{"formula": "antifluorite Li2S", "xc": "r²SCAN+rVV10", "density ρ [g cm⁻³]": 1.67, "energy relative to competing phases [meV atom⁻¹]": -793, "E_coh [eV atom⁻¹]": 3.62, "experimental value": "density = 1.66 g/cm³ (given as specific gravity), cohesive energy = 247.9 kcal/mol (experimental atomization energy per formula unit)"}
{"formula": "InVO4", "sg": "Cmcm, no. 63", "xc": "r²SCAN+rVV10", "mean atomic volume [Å3/atom]": 13, "experimental value": "volume = 13.53 Å³/atom (diffraction)"}
{"formula": "h-ScRuSi", "xc": "r2SCAN meta-GGA", "total magnetic moment per atom [Bohr magnetons per atom]": 0.0}
{"formula": "Sr3SnCl8", "sg": "I4/mmm, no. 139", "xc": "r²SCAN+rVV10", "K_0 [GPa]": 41}